Computed values

crystal  space group  system  method  remark  result  expt.
Ni2Pt (001)  #141  thickness t = 5.5 Å  DFT-PBEsol  -  γ_surf 2.28 J/m2  -
CdLi2Ge  #225  neutral Ge-site vacancy (V_Ge), relative to the pure elements, supercell of 32 atoms  DFT-PBEsol  -  E_f 0.87 eV  -
InAgAu4  #10  -  DFT-r2SCAN  -  lattice parameter a 4.240 Å; cell parameter along the b axis 4.281 Å; lattice parameter c 6.337 Å; calculated density 15.48 g/cm³; avg. NN distance rNN 2.898 Å; avg. distance from In to its 12 NNs 2.943 Å  -
Co2FeB (010)  #62  thickness t = 16.3 Å  HISS  -  calculated bandgap energy 0.00 eV  -
InGa3Se4  P2/m  sheet, 1 layer  HSE06+D3  doubtful  electron affinity (EA) 3.77 eV  -
BaMg5Au2  Immm  -  DFT-PBEsol  -  V/N 24.2 Å3/atom  -
K2CuO2  -  (110) film, about 11 Å thick (on the ordered crystal's own axes)  SCAN+rVV10  -  electron affinity (EA) 3.65 eV  -
Cu2InAlO4  Imm2  Ge substituting for Al, 1 in 4  DFT-r2SCAN  -  calculated largest eigenvalue gap in the neighborhood of the Fermi level 0.656 eV; calculated highest occupied to lowest unoccupied eigenvalue gap 0.000 eV  -
In4Al3P4As3  Cm  S substituting for As (site 2 of 3), 1 in 9  DFT-HSE06  -  calculated largest eigenvalue gap in the neighborhood of the Fermi level 1.488 eV; calculated highest occupied to lowest unoccupied eigenvalue gap 0.000 eV  -
Ga3AlCu4Zr4  #215  -  DFT-PBEsol  -  highest Γ-point phonon frequency of the simulation cell 311.5 cm^-1; VRH Poisson's ratio 0.278; longitudinal wave speed cL in a polycrystal 5.529 km/s; transverse sound velocity vt of the polycrystalline aggregate 3.064 km/s; θD from elastic constants 392.5 K  -
Zr6AuAg  I4/mmm  -  DFT-HSE06  -  calculated bandgap energy 0.00 eV  -
Fe3Mn (110)  #123  thickness t = 5.9 Å  MACE-MPA-0 (machine-learned potential)  -  γ_surf 2.44 J/m2  -
InGeTe3  #162  atomically thin sheet, layer count 4  DFT (LDA)  -  electron band mass 0.07 mₑ  -
VTaSi (100)  #129  thickness t = 15.8 Å  DFT-r2SCAN  -  electron work function 4.39 eV  -
6H-SiC  -  C-site S (S_C) (site 1 of 3), site fraction 1/24  PBE0  -  calculated highest occupied to lowest unoccupied eigenvalue gap 1.473 eV  -
Rh2La5Ge  #69  neutral Ge-on-Rh antisite (Ge_Rh), 32-atom host supercell  DFT-PBEsol  -  density of states within about 0.4 eV of the Fermi energy 0.918 states/eV per atom  -
GaAgSSe  #24  -  DFT-HSE06  -  calculated largest eigenvalue gap in the neighborhood of the Fermi level 1.921 eV; calculated highest occupied to lowest unoccupied eigenvalue gap 1.921 eV  GaAgSSe (alloy, I-42d): band gap 2.33 eV (nanostructure, UV-vis absorption edge extrapolation)
Co2CuAl3  P4/mmm  Cd substituting for Cu, 1 in 4  DFT-HSE06  -  density of states within about 0.4 eV of the Fermi energy 0.281 states/eV per atom  -
Pt2ScLaGe2 (10-10)  #164  thickness t = 11.3 Å  DFT-PBEsol  -  γ_surf 1.82 J/m2  -
RuGeSi  #129  -  DFT-PBEsol  -  V/N 15.0 Å3/atom  -
ZrHf2CN2  #12  N-site H (H_N), site fraction 1/10  DFT-PBEsol  -  substitutional energy 2.96 eV  -
Zn2HgCdSe4  #25  neutral Cd-site vacancy (V_Cd), relative to the pure elements, supercell of 32 atoms  AM05  doubtful: it includes the strain energy of another functional's geometry  E_f 2.99 eV  -
Al  -  (10-11) thin film, approximately 11 Å thick, with Co on the outermost Al sites  DFT-PBEsol  -  density of states within about 0.2 eV of the Fermi energy 0.486 states/eV per atom  -
Al2Cu4Ni (010)  #8  thickness t = 7.1 Å  HSEsol  -  density of states within about 0.2 eV of the Fermi energy 0.283 states/eV per atom  -
Fe4Mn8Y  #71  Mn-site Cr (Cr_Mn) (14-fold site), site fraction 1/16  PBEsol+DMFT  -  maximum long-time d-shell magnetic moment in the paramagnetic phase 1.051 Bohr magnetons; maximum equal-time d-shell moment 2.302 Bohr magnetons  -
VGe2  #139  neutral B at an interstitial site (B_i), 27-atom host supercell  HSEsol  -  density of states within about 0.4 eV of the Fermi energy 0.323 states/eV per atom  -
BiCs2F6 (10-10)  #164  thickness t = 11.2 Å  r²SCAN+SOC  -  calculated bandgap energy 0.00 eV  -
OsCs2O2Cl4  #139  Cl-site S (S_Cl), with 6.25% sulfur  DFT-r2SCAN  -  total magnetization of the cell 1 Bohr magnetons; largest single-site spin moment (m_max) 0.403 Bohr magnetons  -
Ti6IrPd  Pm-3  Co substituting for Ir, 1 in 4  optB88-vdW  doubtful: it includes the strain energy of another functional's geometry  substitutional energy 1.80 eV  -
Fe5Al8  I-43m  Ge substituting for Al (11-fold site), 1 in 16  DFT-PBEsol  -  density of states within about 0.4 eV of the Fermi energy 0.580 states/eV per atom; spin polarisation in the vicinity of the Fermi level -51.30 %; total magnetization of the cell 14.15 Bohr magnetons; largest single-site spin moment (m_max) 1.942 Bohr magnetons  -
Zn3CdO8  R-3  -  DFT-r2SCAN  -  hole effective mass (harmonic mean over directions) 1.156 mₑ  -
AlZn2Cu5  #139  -  DFT-r2SCAN  -  E_f -0.15 eV/atom  -